First-principles data

SrCrO<sub>4</sub> (P2<sub>1</sub>/c) was studied in HSEsol, where its computed minimum direct band gap equals 4.46 eV.

K<sub>2</sub>Mn(SO<sub>4</sub>)<sub>2</sub>·2H<sub>2</sub>O (P-1) was studied in BEEF-vdW (remark: in its own antiferromagnetic order), where its magnetic moment equals 0.0 μB per atom.

In the lab, LaAg (Pm-3m) shows a C11 of 60.3 GPa (270 K, elastic constant measurement) and a C12 of 43.2 GPa (270 K, elastic constant measurement). CsCl-type LaAg (Pm-3m) was studied in optB88-vdW, where its aggregate shear modulus equals 15.6 GPa, its tensile modulus (isotropic) equals 42.7 GPa, its orientation-averaged Poisson's ratio equals 0.371, its C11 equals 67.1 GPa, its C12 equals 49.1 GPa and its C13 equals 49.1 GPa.

Within vdW-DF2, Rb<sub>4</sub>Ge(P<sub>2</sub>Se<sub>6</sub>)<sub>2</sub> (Pca2<sub>1</sub>) is found to have a formation energy per atom of -0.5 eV/atom.